Calculations on Cu₂TiP₂ (P3̄m1) with vdW-DF3-opt2 yield a theoretical band gap of 0.00 eV.

Calculations on ordered Mg₀.₂₅Zn₀.₇₅Te (P3m1) with GW (G₀W₀@r2SCAN) yield a theoretical band gap of 2.57 eV. When Mg0.25Zn0.75Te (alloy, F-43m) is measured, the band gap is 2.4 eV (UV-vis-NIR transmittance).

With HSEsol, we obtain for ScNbO4 (Cmc21) a theoretical band gap of 4.56 eV. In the lab, ScNbO4 (monoclinic wolframite-type, P2/c) shows a band gap of 4.8 eV (powder, UV-vis diffuse reflectance).

Calculations on MgCdSeS (Pmm2) (-1.5% biaxial strain in the (001) plane) with HSE03 yield a theoretical band gap of 1.41 eV.

Calculations on TaNi2Si3 (P-4m2) with vdW-DF3-opt2 yield a theoretical band gap of 0.00 eV.

With HSE06, we obtain for TaPt5 (Cmmm) (at 8 GPa) a theoretical band gap of 0.00 eV.

Calculations on InMoO₄F (C2/m) (-1.5% uniaxial strain along [001]) with HSE06 yield a theoretical band gap of 5.49 eV.

Calculations on CaLaAgCu (F4̄3m) with MGGAC yield a theoretical band gap of 0.00 eV.

Calculations on Ba₃Mg₃AsP₂H₃ (R3) with r²SCAN yield a theoretical band gap of 2.26 eV.

Calculations on Cu2HgZrSe2Te2 (Fmm2) with v2-sregTM yield a theoretical band gap of 0.35 eV.

With HISS, we obtain for Ag3TeSe3Br (R3m) a theoretical band gap of 2.08 eV.

With HSE06, we obtain for In₃GaAl₂N₆ (P3m1) (+1.2% biaxial strain in the (0001) plane) a theoretical band gap of 1.65 eV.

Calculations on InSbS3 (Cmc21) with MS1 yield a theoretical band gap of 0.81 eV.

Calculations on HfTiNi₃W (R3m) with SCAN yield a theoretical band gap of 0.00 eV.

Calculations on BeAgAuGeS₄ (I4̄) with r2SCAN+rVV10 yield a theoretical band gap of 0.78 eV.

With SG4, we obtain for Sr₂WAlO₆ (Fm3̄m) a theoretical band gap of 0.00 eV.

With PBEsol, we obtain for Ca₃AlGa₂Si₂NbO₁₄ (C2) (+0.5% uniaxial strain along [100]) a theoretical band gap of 3.77 eV.

Calculations on TaIrSi (F4̄3m) with HSE06 yield a theoretical band gap of 1.50 eV.

Calculations on La₃Ga₂ (I4/mmm) (+1.5% biaxial strain in the (001) plane) with SCAN+rVV10 yield a theoretical band gap of 0.00 eV.

Calculations on AgCuAl₄ (P4/mmm) with HISS yield a theoretical band gap of 0.00 eV.

Calculations on Cu₂CdSiSSe₃ (Cm) (+1.6% uniaxial strain along [100]) with HSE06 yield a theoretical band gap of 1.63 eV.

With HSE06, we obtain for YGaAl₃N₅ (Imm2) (on the lattice of InGaAl3N5) a theoretical band gap of 3.24 eV.

With HSE06, we obtain for ordered CsAuZnTe₁.₅Se₀.₅ (Cm) a theoretical band gap of 2.40 eV.

With HSE06, we obtain for ScAsS3Se (P1) a theoretical band gap of 1.87 eV.